Simulation summary

[DFT (r2SCAN)] La2C2P4ClF (space group Pm): energy of formation = -1.0 eV/atom
[DFT (r2SCAN)] CuPtZr4 (space group I422), (100) in-plane biaxial strain of +1%: volume = 20 Å³/atom
[MS-PBEl] 1T-NbSe2, ε_[1-100] = +1.2%, uniaxial: density of states within about 0.2 eV of the Fermi level = 0.602 states/eV per atom, mean Fermi velocity = 4.555 10⁵ m/s
[DFT (r2SCAN)] GeO3Zn ilmenite, sheared by +1.5% between the [1-100] and [0001] axes (remark: doubtful): hole mass (harmonic mean over directions) = 2.191 m_e
[hybrid DFT (HSE06)] CdSe (space group P42/mnm), (100) in-plane biaxial strain of +3%: theoretical band gap = 1.5 eV; vs observed: unstrained CdSe (hexagonal, P63mc): band gap = 1.8 eV
[LAK] V5Ru4Co (space group P4/mmm) (remark: doubtful: it includes the strain energy of another functional's geometry): energy of formation = -0.3 eV/atom
[DFT (r2SCAN)] ScV2 (space group P6/mmm), (0001) in-plane biaxial strain of +1%: strain normal to the (0001) plane = -0.703 %
[DFT-LDA] Ag4B2GaInS8 (space group C2) (remark: doubtful: it includes the strain energy of another functional's geometry): energy of formation = -0.4 eV/atom
[DFT (r2SCAN)] Cu2NiRh3 (space group P4mm): energy of formation = 0.1 eV/atom
[DFT (r2SCAN)] Ga2Al4P5As (space group P3m1): mean electron mass = 0.34 m_e
[MACE-MPA-0 (machine-learned potential)] Ge3Hg4Sr (space group P4/mmm): energy of formation = -0.1 eV/atom
[MS0] CoHfRuZr (space group F-43m): density of states within about 0.2 eV of the Fermi level = 0.392 states/eV per atom, mean Fermi velocity = 4.524 10⁵ m/s, spin polarisation near the Fermi level = 48.43 %, largest spin moment on one atom = 1.514 μB
[PET-OMat-S (machine-learned potential)] Hf3Rh2PdAl3 (space group P-62m), -3% biaxial strain in the (0001) plane, other dimensions held: energy relative to the unstrained cell = 31.66 meV/atom, mean in-plane stress, positive in tension = -10.65 GPa
[DFT (r2SCAN)] Ga2YZn4 (space group Cmmm), external pressure of 5 GPa: lattice constant a = 3.991 Å, lattice constant b = 14.22 Å, lattice constant c = 3.955 Å, density = 7.247 g/cm³, mean distance to the nearest neighbour = 2.537 Å, mean distance from the Y site to its 16 nearest neighbours = 3.195 Å
[DFT (r2SCAN)] F6InMnV (space group P312), uniaxial strain ∥ [11-20]: -3.6%, transverse dimensions constant: mean distance to the nearest neighbour = 2.037 Å, shortest distance from V to its first shell of neighbours = 1.929 Å, longest distance from V to its first shell of neighbours = 1.956 Å
[rev-vdW-DF2] β-cristobalite O2Si (space group I-42d): volume = 14 Å³/atom; vs observed: O2Si (P3221): volume = 12.55 Å³/atom (diffraction)
[PET-OMAD-S (machine-learned potential)] AsB4P2Sb (space group P3m1): energy of formation = 0.0 eV/atom
[rVV10] C5H10N2NiO8 (space group P-1), external pressure of 4 GPa (remark: doubtful: the cell isn't fully relaxed): net moment = 0.1 μB/atom
[GW (G0W0 from r²SCAN)] CdHg3Mg4S2Se6 (space group Cm), ε_[010] = +1%, uniaxial: theoretical smallest direct gap = 1.069 eV
[r²SCAN+D3(BJ)] CuGaSTe (space group R3m): volume = 21 Å³/atom
[hybrid DFT (HSE06)] Hg2Te3Zn (space group Cmc21), constrained to the CdHg2Te3 lattice: theoretical smallest direct gap = 0.392 eV
[DFT (r2SCAN)] CNRuTi (space group R3m): density = 7.160 g/cm³, mean distance to the nearest neighbour = 2.015 Å, lattice constant a = 3.098 Å, lattice constant c = 14.64 Å, mean distance from the Ru site to its 6 nearest neighbours = 2.202 Å
[DFT (r2SCAN)] O8Pt3 (space group R-3), (0001) in-plane biaxial strain of +1%: lattice constant a = 7.114 Å, lattice constant c = 8.144 Å, density = 9.953 g/cm³, mean distance to the nearest neighbour = 1.952 Å, shortest distance from O to its first shell of neighbours = 1.929 Å, longest distance from O to its first shell of neighbours = 2.055 Å
[PET-OMAD-S (machine-learned potential)] AuNiPdZn3 (space group I4/mmm), (110) in-plane biaxial strain of +0.75%: volume = 14 Å³/atom